Calculated properties

formula & space group & method & average volume per atom [A^3/atom] & experimental value \\
\hline
Cs5AsSe4F2 & Amm2 & r2SCAN+rVV10 & 38.0 & - \\
LaNbSn & P4/nmm & r²SCAN & 26.8 & - \\
Hg3Tl4O2 & C2/m & r2SCAN+rVV10 & 24.9 & - \\
Cu5Cs3O4 & P21/c & r²SCAN & 23.0 & volume = 23.04 Å³/atom (diffraction) \\
CoScSi3 & I4mm & r²SCAN & 14.5 & - \\
Ni3PtTe8 & C2/m & r2SCAN+rVV10 & 23.3 & - \\
RhAg2KF6 & R-3 & r²SCAN & 15.5 & - \\
Cu5Zn4Te3O18 & C2/c & r²SCAN & 11.2 & Cu5Zn4Te3O18 (C2): volume = 11.27 Å³/atom (diffraction) \\
In5Ni2Sr & Immm & r²SCAN & 22.1 & - \\
TiCaKCl6 & C2/c & r2SCAN+U+rVV10 & 28.4 & - \\
RaAlBO3F2 & P63/m & r²SCAN & 12.8 & - \\
In2Zn2Pd3 & C2/m & r²SCAN & 16.5 & - \\
Al2CoTa & P4/mmm & r²SCAN & 13.9 & - \\
Os3Na5O12 & P31m & r²SCAN & 12.3 & - \\
PdIrSb & P21/m & r²SCAN & 17.7 & - \\
AgRhSe2 & C2/m & r²SCAN & 20.8 & - \\